RbK2In3I6 in C2/m by r²SCAN+rVV10 -> mean atomic volume 43.3 A^3/atom
Ba3MgO9U2 in No. 164 by r²SCAN+U -> mean atomic volume 15.7 A^3/atom
CuGa2MnRh4 in No. 123 by r2SCAN meta-GGA -> mean atomic volume 13.3 A^3/atom
BaPo6Sr5 in No. 12 by r²SCAN+rVV10 -> mean atomic volume 40.5 A^3/atom
In2Mg2SrZn2 in No. 166 by r2SCAN meta-GGA -> mean atomic volume 24.2 A^3/atom
Ni2Si2Tb in No. 139 by r2SCAN meta-GGA -> mean atomic volume 14.8 A^3/atom; vs experiment: volume = 14.90 Å³/atom (diffraction)
Al6Pd2Zn in No. 12 by r2SCAN meta-GGA -> mean atomic volume 15.0 A^3/atom
Al9Ca2Pd3 in No. 63 by r2SCAN meta-GGA -> mean atomic volume 17.1 A^3/atom
K3MnSc3Se8 in R-3m by r²SCAN+rVV10 -> mean atomic volume 26.5 A^3/atom
Hf2LiS4 in No. 12 by r2SCAN meta-GGA -> mean atomic volume 20.1 A^3/atom
BaPtSn3 in No. 107 by r2SCAN meta-GGA -> mean atomic volume 27.1 A^3/atom
filled skutterudite As12BaFe4 by r2SCAN meta-GGA -> mean atomic volume 17.4 A^3/atom
Al4MnNi15 in No. 123 by r2SCAN meta-GGA -> mean atomic volume 11.0 A^3/atom
CaPtZr in No. 129 by r2SCAN meta-GGA -> mean atomic volume 25.6 A^3/atom
BiHRh3 in No. 221 by r2SCAN meta-GGA -> mean atomic volume 13.2 A^3/atom
O2SeSmTb in No. 156 by r2SCAN meta-GGA -> mean atomic volume 18.1 A^3/atom
Co2P2Sm in No. 139 by r2SCAN meta-GGA -> mean atomic volume 14.2 A^3/atom
Cl12PtSc7 in No. 148 by r2SCAN meta-GGA -> mean atomic volume 23.9 A^3/atom
PdSnTm in No. 189 by r2SCAN meta-GGA -> mean atomic volume 21.0 A^3/atom
PuS6Sc3Y2 in No. 12 by r2SCAN meta-GGA -> mean atomic volume 19.6 A^3/atom
Cl4InKMn in No. 11 by r²SCAN+U+rVV10 -> mean atomic volume 28.8 A^3/atom
ordered SrCu2Sb0.5As1.5 in No. 115 by r2SCAN meta-GGA -> mean atomic volume 19.5 A^3/atom
InNZr3 in No. 63 by r2SCAN meta-GGA -> mean atomic volume 18.5 A^3/atom
CrGaMnNb in No. 216 by r2SCAN meta-GGA -> mean atomic volume 13.8 A^3/atom
CdSe4Tl2 in No. 82 by r²SCAN+rVV10 -> mean atomic volume 29.3 A^3/atom
CoIr in No. 62 by r2SCAN meta-GGA -> mean atomic volume 12.6 A^3/atom
NbS2BrCl in P-1 by r²SCAN+rVV10 -> mean atomic volume 23.1 A^3/atom
Ca2AsP in P-6m2 by r²SCAN+rVV10 -> mean atomic volume 24.9 A^3/atom
O6ThV2 in No. 12 by r²SCAN+U -> mean atomic volume 12.3 A^3/atom
CrSe4Ti2 in No. 12 by r2SCAN meta-GGA -> mean atomic volume 20.3 A^3/atom
CsCeF5 in Immm by r2SCAN meta-GGA -> mean atomic volume 27.3 A^3/atom; vs experiment: CsCeF5 (P21/c): volume = 17.29 Å³/atom (295 K, diffraction)
As2Cu2O4Se2Y in No. 12 by r2SCAN meta-GGA -> mean atomic volume 16.5 A^3/atom